Formula	Symmetry	Case	Functional	Remark	Magnetic moment [μ_B/atom]	lab value
orthorhombic chromium tantalate(100)	Cmmm, #65	thickness t = 9.8 Å	GGA-PBE	-	0.50	-
PtNi2	-	(001) film, about 12 Å thick ({110} on the underlying cubic axes), with Ru for the outermost Ni	GGA-PBEsol	-	0.38	-
tetragonal Ni2Fe3(110)	I4/mmm, #139	thickness t = 7.1 Å	GGA-PBEsol	-	1.92	-
CoCu	P-3m1	(10-10) surface, 8.7 Å film	RPBE	-	0.83	-
NiNbO4	P2/c	(001) surface, 9.9 Å film	optB88-vdW	-	0.17	-
scacchite (manganese chloride)	-	atomically thin sheet, 1 layer thick	GGA-PBEsol	not the ground state	1.67	-
tetragonal VTiO4(100)	I-4m2, #119	thickness t = 7.5 Å	HSE03	-	0.17	-
Nb2ZrTiO8	I4/mmm	-	WC	-	0.04	-
Co3Ga	P63/mmc	(0001) surface, 4.0 Å film	r²SCAN	-	1.35	-
orthorhombic NiFeB2(010)	Amm2, #38	thickness t = 4.3 Å	GGA-PBEsol	-	0.34	-
monoclinic Co3Fe2	C2/m, #12	-	GGA-PBEsol	-	1.93	-
monoclinic YCeAg2Se4	C2/m, #12	-	PBE0	-	0.12	-
rhombohedral Bi2MnTe4	R-3m, #166	-	rSCAN	-	0.71	-
tetragonal PrCeH6	P4/mmm, #123	-	GGA-PBE	-	0.38	-
MnNbGe4	-	(100) surface slab, ~8 Å slab cut parallel to the {001} planes of the tetragonal parent structure	WC	-	0.34	-
cubic GaNi3(111)	Pm-3m, #221	thickness t = 6.2 Å	GGA-PBE	-	0.22	-
tetragonal barium manganese arsenide(101)	I4/mmm, #139	thickness t = 7.5 Å	GGA-PBE	not the ground state	1.10	-
HfZrV2S8	C2/m	-	LDA	-	0.12	-
cubic cobalt(111)	Fd-3m, #227	thickness t = 9.4 Å	r2SCAN+rVV10	-	1.87	-
orthorhombic Fe2MoB4(001)	Immm, #71	thickness t = 18.8 Å	GGA-PBEsol	-	0.28	-
triclinic W2CuLi2O8	P-1, #2	-	PBE+U	-	0.08	-
tetragonal VHfO4(100)	P-421m, #113	thickness t = 4.7 Å	WC	-	0.17	-
hexagonal ordered FeSe0.5Te0.5	P-6m2, #187	-	WC	-	1.26	-
Ti3O5	Cmcm	(001) surface, 9.9 Å film	r²SCAN	-	0.08	-
rhombohedral Fe4Mn3	R-3m, #166	-	r²SCAN	-	1.76	-
Co2Pd	P-3m1	(11-20) surface, 6.4 Å film	LDA	-	1.30	-
tetragonal Au2NdSi2(100)	I4/mmm, #139	thickness t = 4.3 Å	r²SCAN	not the ground state	0.68	-
B2 FeCo	-	-	LDA	-	2.20	saturation moment per atom = 2.42 μB (magnetization)
Fe4Co6MnNi5	Fmmm	-	LDA	doubtful	1.07	-
GdY	P-6m2	-	GGA-PBEsol	-	3.83	-
L10 NiPt	P4/mmm	(110) surface, 7.7 Å film	GGA-PBE	-	0.53	-
LiCrF4	P2/m	-	GGA-PBE	-	0.50	-